formula  symmetry  experiment  functional  result
orthorhombic Ra2GeO4  Pnma  -  DFT (r2SCAN)  net spin moment 0.00 μB/atom
tetragonal Fe3Pt5Si(113) surface  P4/mmm  -  DFT (r2SCAN)  surface energy σ 1.94 J m-2
Lu2(CN2)3  P6/mmm  Lu2(CN2)3 (R32): volume 15.16 Å³/atom (293 K, diffraction)  DFT (r2SCAN)  volume per atom 16.7 Å^3/atom
rhombohedral CsSc2ThAsTe3  R3m  -  DFT (r2SCAN)  net spin moment 0.00 μB/atom
tetragonal Ti4MoSi4  P4_12_12  -  DFT (r2SCAN)  net spin moment 0.00 μB/atom
SrLaAlO4  P42/nmc  -  DFT (r2SCAN)  volume per atom 12.7 Å^3/atom
cubic Tl2AgAlF6  Fm-3m  -  hybrid DFT (HSE06)  formation energy -2.48 eV per atom
tetragonal Ba5Sb2O2  P4/mmm  -  G0W0 with spin-orbit coupling  calculated band gap 1.09 eV